DFT results

crystal; symmetry; system; measured; functional; result
monoclinic SrCo2NbN3; P2_1/c; -; -; r2SCAN meta-GGA; V/N 13.8 Å^3/atom
trigonal PbGeI3; P-3m1; -; -; HSE06 with spin-orbit coupling; calculated band gap 0.31 eV
tetragonal Nb3Pd4C3; I4/mmm; -; -; r2SCAN meta-GGA; heat of formation -0.24 eV/atom
orthorhombic Be3WN4; Pmn2_1; -; -; r2SCAN meta-GGA; heat of formation -0.98 eV/atom
Zr2B2N; R-3m; -; -; r2SCAN meta-GGA; magnetic moment per atom 0.00 μ_B/atom
rhombohedral NaZnBi6; R3m; -; -; r2SCAN meta-GGA; heat of formation -0.08 eV/atom
YCo(BO3)2; C2/c; -; -; r2SCAN+U; "largest atom-resolved magnetic moment 3.00 Bohr magnetons; magnetic polarization J 0.00 T; energy gain of the FM state over the most stable alternative spin configuration -22 meV per magnetic atom"
tetragonal BaMgAsF; P4/nmm; -; -; r2SCAN+rVV10; B0 51 GPa
tetragonal KLiMn5Cu2As5; P4/nmm; -; -; r2SCAN meta-GGA; B0 42 GPa
orthorhombic Cu2GeSiO6; Pmma; -; -; r2SCAN+U; B0 51 GPa
Cu3Sb2; Pnma; -; -; r2SCAN+rVV10; V/N 17.5 Å^3/atom
CoSi; Pnma; (011) surface; -; r2SCAN meta-GGA; ionization potential (IP) 4.69 eV
triclinic ScHfC2N5; P-1; -; -; r2SCAN+rVV10; heat of formation -0.99 eV/atom
TiTaFe4Sn2; P4/mmm; -; -; r2SCAN meta-GGA; "ρ 9.84 g/cm³; decomposition energy ΔEd (compound minus competing phases) 53 meV atom⁻¹; cohesive energy (E_coh) 4.80 eV/atom; density of states at the Fermi energy 0.52 per eV per atom"
Ni2FeF7; C2221; -; -; r2SCAN+U; V/N 11.3 Å^3/atom
monoclinic IrGa; C2/m; spin-paired calculation; IrGa (Pm-3m): volume = 13.55 Å³/atom (diffraction); r2SCAN meta-GGA; V/N 14.0 Å^3/atom